PBEsol predicts that NaSn2As2 (space group R-3m) has a volume per atom of 25 Å3/atom. In the lab, NaSn2As2 (R-3m) shows a volume of 25.55 Å³/atom (diffraction).
r²SCAN predicts that Pd3Se4 (space group C2/m) (-1.5% uniaxial strain along [100]) has a volume per atom of 20 Å3/atom.
PBE+U gives ScCo2NbO6 (space group R3) a volume per atom of 11 Å3/atom.
vdW-DF-cx predicts that C2H4Sb4 (space group P21/c) has a volume per atom of 18 Å3/atom.
PBEsol gives LaPdSn2 (space group P4/nmm) a volume per atom of 25 Å3/atom.
MACE-MPA-0 (machine-learned potential) predicts that Ti3VCrN5 (space group R3m) has a volume per atom of 9 Å3/atom.
PBEsol predicts that Hf2Ir2Co2GaAl (space group P-4m2) has a volume per atom of 14 Å3/atom.
PBEsol predicts that In3Al2AsSb4 (space group C2) has a volume per atom of 31 Å3/atom.
r²SCAN gives Sc6Co3AsP2 (space group C2) (at 5 GPa) a volume per atom of 16 Å3/atom.
r²SCAN gives TiAlSe3 (space group Pnma) a volume per atom of 20 Å3/atom.
HSE06 gives ZrIr6Al (space group P4/mmm) (-2% uniaxial strain along [001]) a volume per atom of 15 Å3/atom.
r²SCAN predicts that Ga2SeTe2 (space group Imm2) has a volume per atom of 30 Å3/atom.